With r²SCAN, we obtain for a neutral missing W atom (site 2 of 2) in WIr₂Co intermetallic (No. 38) (cell size N_atoms = 32) a D(E) averaged from about 0.4 eV below to about 0.4 eV above E_F of 0.639 states/eV per atom, a spin polarization near E_F of -13.01 % and a max. atomic spin moment m_s of 1.635 μB.
With LDA, we obtain for a Ni-on-Ti substitution (next to 9 Pd and 5 Ti) in Ti₃Pd₅ intermetallic (No. 123) (1-in-12 replacement) (remark: doubtful: it includes the strain energy of another functional's geometry) an energy of substitution of 0.90 eV.
Calculations on an ultrathin sheet of MoSSe (No. 59) (1 monolayer) with r2SCAN+D3(BJ) yield a cleavage energy of 0.44 J/m².
With r²SCAN, we obtain for a neutral vanadium interstitial in Ta₂VO₆ (tantalum vanadium oxide) (No. 162) (cell size N_atoms = 27) a net spin magnetisation per cell of 10 μB and a max. atomic spin moment m_s of 2.438 μB.
With HISS, we obtain for an As-on-O substitution (5-fold site) in Sr₂ZrO₄ (strontium zirconium oxide) (No. 55) (1-in-16 replacement) a calculated largest E_g near the Fermi energy of 1.865 eV, a calculated HOMO-LUMO gap of 1.865 eV, a net spin magnetisation per cell of 1 μB and a max. atomic spin moment m_s of 0.529 μB.
With HISS, we obtain for the (112̄0) facet of CoPt₂Ni intermetallic (No. 166) (thickness t = 4.0 Å) (remark: doubtful: it includes the strain energy of another functional's geometry) a surface energy of 2.06 J/m².
With r2SCAN+SOC, we obtain for the (110) facet of ScZrIrAg intermetallic (No. 216) (thickness t = 9.3 Å) a surface energy of 1.37 J/m².
Calculations on Ta substituting for Zr (site 3 of 3) in Zr5Ru6Al (C2/m) (1 in 10) with PBEsol yield an energy of substitution of 0.32 eV.
With TM, we obtain for the (112̄0) facet of CrN₂ (chromium nitride) (No. 187) (thickness t = 9.4 Å) (remark: doubtful) a max. atomic spin moment m_s of 2.475 μB.
With LDA, we obtain for an Y₂Sc₂Ge₂N(100) slab (No. 139) (thickness t = 8.5 Å) a WF of 3.31 eV.
With HSE06, we obtain for the (110) facet of MnFe₄PtNi₄ intermetallic (No. 99) (thickness t = 7.2 Å) a magnetization M of 2.04 μB/atom.
Calculations on a (001)-oriented slab of Y₅GeTe₄ (thickness ~9 Å, La replacing the outermost Y atoms) with PBEsol yield a D(E) averaged from about 0.2 eV below to about 0.2 eV above E_F of 0.452 states/eV per atom.
Experimentally, Bi4Te3 (R-3m) has a volume of 34.22 Å³/atom (diffraction). Calculations on Bi4Te3 (C2/m) with r²SCAN yield a volume per atom of 36.0 Å³ per atom.
With r2SCAN+rVV10, we obtain for the (11-20) surface of CrMo3C2N2 (P3m1) (4.2 Å film) a calculated band gap of 0.00 eV.
With LDA, we obtain for PbF₃ (lead fluoride) (No. 225) a m_h* (harmonic average over directions) of 0.808 mₑ.
Calculations on the (101̄0) facet of Mg₃La₃PdIn₂ intermetallic (No. 189) (thickness t = 19.8 Å) with r²SCAN yield a WF of 2.97 eV.
With PBEsol, we obtain for a neutral interstitial H atom in Zr₂O (zirconium oxide) (No. 162) (cell size N_atoms = 27) a D(E) averaged from about 0.4 eV below to about 0.4 eV above E_F of 0.439 states/eV per atom.
With r²SCAN, we obtain for the (110) facet of Ti₈Ta intermetallic (No. 139) (thickness t = 12.2 Å) an avg. NN distance r_NN of 2.823 Å, a film thickness measured between the outermost atomic centers of 10.07 Å and a minimum distance between any two atoms of 2.776 Å.
Calculations on a N-on-C substitution in BaCF (No. 12) (1-in-8 replacement) with HSE06 yield a calculated largest E_g near the Fermi energy of 3.845 eV and a calculated HOMO-LUMO gap of 0.000 eV.
With HSE06, we obtain for the (100) surface of Zr8Au (I4/mmm) (19.1 Å film) a calculated band gap of 0.00 eV.
Calculations on the (010) facet of Sr₃Ga₄ intermetallic (No. 71) (thickness t = 11.8 Å) with r²SCAN yield a WF of 3.27 eV.
With r²SCAN, we obtain for the (010) facet of NaNiO₂ (sodium nickel oxide) (No. 59) (thickness t = 6.8 Å) an E_vac − E_VBM of 4.33 eV.
Calculations on a neutral missing Si atom in CaNi₃Si₂ (calcium nickel silicide) (No. 191) (36-atom cell, μ_i = μ_i(pure element)) with HSE06 (remark: doubtful: it includes the strain energy of another functional's geometry) yield an E_f of 2.03 eV.
With PET-OMAD-S (machine-learned potential), we obtain for a Sn-on-Pt substitution in Ca₂PtNiN (calcium platinum nickel nitride) (No. 123) (1-in-6 replacement) an energy of substitution of 0.70 eV.